Computed values

According to HSE, LiHfON [P4/mmm] has a net moment of 0.0 μB per atom.
According to GGA-PBEsol, hexagonal Ac2AsTe [P63/mmc] has a density of 7.93 g/cm³ and a states at Fermi level of 0.52 per eV per atom.
At the r²SCAN+rVV10 level, tetragonal Pb3O4H2 [P-421c] shows a net moment of 0.0 μB per atom.
According to isotropic Eliashberg theory in PBEsol, tetragonal Pd2CaAs2 [I4/mmm] has a superconducting temperature by isotropic Eliashberg theory of 1.1 K. In the lab, it shows a superconducting temperature of 1.27 K (by heat capacity, on a single crystal).
At the r²SCAN level, YSiB [Imma] shows an energy of formation of -0.6 eV per atom.
At the r²SCAN+rVV10 level, monoclinic KGe2SbTe4 [C2/m] (remark: without LO-TO splitting) shows a top optical phonon of 169 cm⁻¹.
At the r²SCAN level, BaTa2O6 [P4/mmm] shows a net moment of 0.0 μB per atom.
At the r²SCAN level, trigonal ZnRe2O8 (zinc perrhenate) [P-3m1] shows a volume of 16 Å³ per atom.
At the r²SCAN level, tetragonal Al2ZnSrSi [I4mm] shows a resistivity at 300 K of a square wire 8 nm wide in r2SCAN of 44.5 μΩ cm.
According to r²SCAN, cubic AlZnLi2 [F-43m] has an energy of formation of -0.2 eV per atom.
At the r²SCAN, of the electrons alone, at long wavelengths level, trigonal ZrBeN2 [P3m1] shows a refractive index of 2.714 and a birefringence of 0.445.
At the GGA-PBEsol level, cubic GaY3Br3 [Pm-3m] shows a phonon-limited resistivity at 300 K along the best direction of 29.87 μΩ cm, a ratio of the highest to the lowest resistivity by direction of 1.00, a phonon-limited resistivity at 77 K by Ziman's formula of 5.36 μΩ cm, a rise of the phonon-limited resistivity with temperature at 300 K of 0.35 % per K, a Drude lifetime of the electrons at 300 K of 19.8 fs and a plasma energy in PBEsol of 2.87 eV.
According to r²SCAN, tetragonal SnTiPb2O6 [I4mm] has a density of 8.64 g/cm³, an energy above competing phases of 48 meV/atom and a cohesive energy of 5.11 eV/atom.
At the r²SCAN, from the Fermi surface level, Ba5TlGe2 [I4/mcm] shows a mean plasma frequency of 1.23 eV.
At the r²SCAN level, hexagonal Th3Si3BH2 [P-62m] shows a volume of 19 Å³ per atom.
At the G₀W₀@r²SCAN level, orthorhombic AgRb2P [Cmcm] (start: r²SCAN) shows a least direct gap by G0W0 from r2SCAN of 2.09 eV and an excess of the least direct gap over the band gap by G0W0 from r2SCAN of 0.00 eV.
At the Boltzmann equation in PET-MAD, on a structure that the potential relaxed and DFT didn't level, rhombohedral Al2ScLuO6 [R3] (temperature: 300, grain: 20) shows a share of the lattice thermal conductivity that is tunnelling between modes at 300 K by the Boltzmann equation in a learned potential of 6 %, a share of the heat-carrying phonons' scattering that is by four-phonon collisions at 300 K by the Boltzmann equation in a learned potential of 3 %, a free path beyond which half of the heat is carried at 300 K by the Boltzmann equation in a learned potential of 92.8 nm and a mean lattice thermal conductivity in grains of 20 nm at 300 K by the Boltzmann equation in a learned potential of 2.79 W/(m K).
At the r²SCAN level, rhombohedral CrSr2SbO6 [R-3] (remark: the magnetic order is undecided) shows a net moment of 0.0 μB per atom.
According to GGA-PBEsol, tetragonal Ga5CoSc [P4/mmm] has a resistivity at 300 K of a square wire 8 nm wide of 24.3 μΩ cm.
According to PBEsol, at 300 K with vibrations, rhombohedral Ga5Si11As4 [R3m] has a volume at 300 K with vibrations by PBEsol of 21.29 Å³ per atom.
At the GGA-PBEsol level, MgPd5In3Si [R3m] shows a net moment of 0.0 μB per atom.
According to r²SCAN, argyrodite Li6O5PBr has an energy of formation of -2.3 eV per atom.
At the HSE level, orthorhombic CaRbI3 [Cmcm] shows a theoretical band gap of 4.7 eV.
At the r²SCAN, from the optical spectrum level, K5As4 [C2/m] shows a plasma energy of the free electrons of 1.23 eV.